First-principles data

1. trigonal Mg2Hg4Se5Te (P3m1): r²SCAN (remark: without LO-TO splitting) highest-frequency Γ mode without LO–TO splitting 286 cm^-1
2. tetragonal CaAuMnSi2 (I-4m2): vdW-DF-cx DOS within ~0.2 eV of EF 0.571 states/eV per atom, spin polarization around the Fermi energy -15.58 %, highest spin magnetic moment among all atomic sites 3.257 Bohr magnetons
3. orthorhombic ordered Ag2CdIn0.5Ga0.5 (Cmmm): GGA-PBEsol (remark: without LO-TO splitting) highest-frequency Γ mode without LO–TO splitting 164 cm^-1
4. Hf2TiSe3Te3 (P3m1), +3% uniaxial strain along [11-20]: v2-sregTM DOS within ~0.2 eV of EF 0.232 states/eV per atom
5. half-Heusler TiCoAs (F-43m): LDA modulus of rigidity (Hill average) 102.2 GPa, VRH-averaged elastic modulus E 260.8 GPa, elastic stiffness constant C11 324.9 GPa, elastic stiffness constant C12 129.4 GPa, elastic stiffness constant C44 105.2 GPa
6. orthorhombic LaMoN3 (Pmc21): r²SCAN (remark: without LO-TO splitting) highest-frequency Γ mode without LO–TO splitting 930 cm^-1
7. rock-salt sodium bromide (Fm-3m): PET-MAD-S 1.6 (machine-learned potential) V/N 26.3 Å³/atom; vs observed: volume 26.65 Å³/atom (305 K, diffraction)
8. InCl2Br (C2/m), +4.5% shear strain between [010] and [001]: LDA strain energy 1.603 meV/atom, τ 0.428 GPa
9. tetragonal Ba2Sr2P2O (I4/mmm): HSE06 calculated bandgap energy 1.23 eV
10. tetragonal titanium digermanide (TiGe2) (I4/mmm), constrained to the MoGe2 lattice: HSEsol (remark: without LO-TO splitting) highest-frequency Γ mode without LO–TO splitting 254 cm^-1
11. trigonal magnesium carbonate (MgCO3) (P321), under uniaxial strain of -1% in the [0001] direction: MS0 calculated bandgap energy 5.72 eV
12. Sc2ZnGa (Fm-3m): MS2 DOS within ~0.2 eV of EF 0.631 states/eV per atom, average electron speed at the Fermi level 3.453 10⁵ m/s
13. InGa2AlAs4 (Pmm2), -1.6% biaxial strain in the (001) plane: HSE06 distance from As to its farthest first-shell neighbor 2.599 angstrom, strain component in the direction normal to (001) 1.466 %
14. triclinic Nb2MoO8 (P1): LDA formation enthalpy -2.74 eV atom⁻¹
15. CdN6 (C2), -1.2% uniaxial strain along [100]: LDA calculated direct gap Eg,dir 1.798 eV
16. tetragonal Rh6CuNiAl4 (I4/mmm), -0.75% (100) biaxial strain: PET-OMat-S (machine-learned potential) V/N 13.2 Å³/atom